Simulation summary

formula; space group; system; functional; calculated band gap E_g [eV]; measured
rhombohedral CsRhTe₂; R3̄m; -; PBEsol; 0.52; -
Na2AgPO4; I-42m; -; HSE06; 3.39; -
monoclinic Ba₂CaS₂Se₂Sn; P2/m; -; r2SCAN; 1.79; -
tetragonal CdTe₆Zn₅; P4̄m2; -; GW (G₀W₀@PBEsol); 1.91; -
Pt7Ga; Fm-3m; -; PBEsol+SOC; 0.00; -
trigonal ordered Hf₀.₂Zr₀.₈S₀.₆Se₁.₄; P3m1; +3% [112̄0] uniaxial strain, lateral dimensions fixed; rVV10; 0.41; -
Cd2Fe3Si; R-3m; -; HSE06; 0.00; -
LiAg4F5; I4/m; -; HSE06; 1.61; -
rhombohedral MgSrZn₂; R3̄m; lattice fixed to that of SrMgCu₂; HSE06; 0.00; -
chalcopyrite BeSiN2; I-42d; -; r2SCANh; 4.93; -
cubic AlBr₆La; Fm3̄m; -; HSE06; 3.48; -
monoclinic CaI₆In₂Mg; Pm; -; HSE06; 2.98; -
orthorhombic NbPt₃Ta; Cmcm; -; HSE06; 0.00; -
Cd2Zn3Te5; R3m; -; mBJ; 1.90; Cd0.4Zn0.6Te (alloy, zincblende, F-43m): optical gap = 1.7 eV (film, direct, thermally evaporated, annealed at 400 C in Ar, UV-VIS-NIR spectroscopy)
In2Al2N3As; Cmm2; at 3 GPa; PBEsol+D3; 0.00; -
rhombohedral Al₃As₂In₄Sb₅; R3m; +3% [0001] uniaxial strain, lateral dimensions fixed; HISS; 0.31; -
tetragonal AuCu₂In; P4/mmm; -; vdW-DF; 0.00; -
orthorhombic B₄NbV; Pmma; superlattice period 2 + 2; MS2; 0.00; -
rhombohedral silicon phosphide; R3̄m; -; evGW0@PBEsol; 1.00; SiP (Cmc21): band gap = 1.71 eV
monoclinic C₂CsO₂; C2/m; +1.2% [010] uniaxial strain; GLLB-SC; 4.60; -
tetragonal HgPd₃; I4/mmm; -; HSE06; 0.00; -
orthorhombic Pb₃S₄Sn; Amm2; -0.8% (001) biaxial strain; DD-RSH-CAM; 1.08; -
tetragonal Cu₄Pt₅; I4/mmm; -; HSE06; 0.00; -
cubic PRhZr; F4̄3m; -; PBEsol+DMFT; 1.39; -